First-principles data

Within HSE, Cd2TiO4 in P4322 (on the lattice of Zn2TiO4) is found to have a computed band gap of 3.73 eV.
Within PET-MAD-S 1.6 (machine-learned potential), NiAs-type niobium monosulfide (ε_[1$\bar{1}$00] = +1.5%, uniaxial) is found to have an elastic strain energy of 1.720 meV atom⁻¹ and a longitudinal stress in uniaxial tension (+) or compression (−) of 2.371 GPa.
LaCd2SiN in Cmcm was studied in r²SCAN, where its formation energy from the elements equals -0.35 eV per atom.
orthorhombic MnBa$_2$S$_3$ in Pnma was studied in HSE (remark: not the ground state), where its volumetric mass density equals 4.269 g/cm3, its average nearest-neighbor distance equals 2.671 Å, its a-axis lattice constant equals 12.12 Å, its unit cell dimension b equals 4.295 Å, its c equals 12.73 Å and its average distance from the Mn site to its 4 nearest neighbors equals 2.438 Å. As measured, it has a = 8.824, b = 4.341, c = 17.136 Å (25 K, diffraction, on the paper's own axes).